Calculated properties

Sr5Hg7Ti12O36 in Imm2 by HSE => calculated smallest direct band-gap energy E<sub>g</sub>,dir 3.40 eV
SbF3 in Imm2 by HSE06+D3 => calculated smallest direct band-gap energy E<sub>g</sub>,dir 6.73 eV, D<sub>calc</sub> 4.54 g/cm³, energy relative to competing phases 21 meV atom⁻¹; vs experiment: SbF3 (Ama2): density 4.38 g/cm³ (288 to 298 K)
B-ditantalum pentoxide in C2/c by HSE => calculated smallest direct band-gap energy E<sub>g</sub>,dir 4.93 eV, calculated E<sub>gap</sub> with SO coupling 4.71 eV, D<sub>calc</sub> 8.73 g/cm³, energy relative to competing phases 9 meV atom⁻¹; vs experiment: Ta2O5 (Amm2): band gap 4.0 eV (powder, diffuse reflectance); Ta2O5 (phase not stated): band gap 4.2 eV (300 K); Ta2O5 (rhombic): density 8.2 g/cm³
BeNaAs in P6<sub>3</sub>/mmc by r²SCAN => calculated smallest direct band-gap energy E<sub>g</sub>,dir 1.97 eV